| Crystal | Space group | Theory | Result | measured |
|---|---|---|---|---|
| BaGeSi | P2_13, No. 198 | HSE06 hybrid DFT | theoretical smallest direct gap 0.45 eV; theoretical SOC-corrected band gap 0.42 eV; theoretical spin-orbit-corrected direct band-gap energy 0.44 eV | - |
| Sr6N3Br2Cl | P-3m1, No. 164 | HSE06 hybrid DFT | theoretical smallest direct gap 2.93 eV; theoretical SOC-corrected band gap 2.91 eV | - |
| rhodium uranium sulfide RhUS3 | Pnma, No. 62 | HSE06 hybrid DFT | theoretical smallest direct gap 0.32 eV | - |
| barium silver lead chloride BaAg2PbCl6 | R3, No. 146 | HSE06 hybrid DFT | theoretical smallest direct gap 4.18 eV; theoretical SOC-corrected band gap 3.44 eV; theoretical spin-orbit-corrected direct band-gap energy 3.61 eV | - |
| sodium strontium tantalum oxide NaSr3TaO6 | R-3c, No. 167 | HSE06 hybrid DFT | theoretical smallest direct gap 5.47 eV; theoretical SOC-corrected band gap 5.46 eV; theoretical spin-orbit-corrected direct band-gap energy 5.46 eV | - |
| Cs2SbI5 | I4mm, No. 107 | HSE06 hybrid DFT | theoretical smallest direct gap 2.90 eV; theoretical SOC-corrected band gap 2.46 eV; theoretical spin-orbit-corrected direct band-gap energy 2.68 eV | - |
| LaBiOS2 | P4/nmm | GW (G0W0 from r2SCAN) | theoretical smallest direct gap 1.37 eV; renormalisation factor Z at the valence-band maximum 0.76; CBM quasiparticle weight Z 0.78; theoretical SOC-corrected band gap 0.83 eV; theoretical spin-orbit-corrected direct band-gap energy 0.83 eV | band gap 1.0 eV (tetragonal layered, CeOBiS2 type, powder, diffuse reflectance) |
| V2CuTe2O10 | P-1, No. 2 | HSE06 hybrid DFT | theoretical smallest direct gap 2.99 eV; theoretical SOC-corrected band gap 2.98 eV | - |
| hafnium iridium bismuth antimonide Hf2Ir2BiSb | Pm, No. 6 | HSE06 hybrid DFT | theoretical smallest direct gap 0.80 eV; theoretical SOC-corrected band gap 0.67 eV; theoretical spin-orbit-corrected direct band-gap energy 0.67 eV | - |
| HgCuSBr | Pbam, No. 55 | HSE06 hybrid DFT | theoretical smallest direct gap 1.64 eV; theoretical SOC-corrected band gap 1.61 eV; theoretical spin-orbit-corrected direct band-gap energy 1.65 eV | - |
| AcHBrCl | R3m | HSE06 hybrid DFT | theoretical smallest direct gap 5.61 eV; theoretical SOC-corrected band gap 5.41 eV; theoretical spin-orbit-corrected direct band-gap energy 5.59 eV | - |
| TlLi2SbCl6 | R-3, No. 148 | r2SCAN+rVV10 | theoretical smallest direct gap 3.08 eV; theoretical SOC-corrected band gap 2.75 eV | - |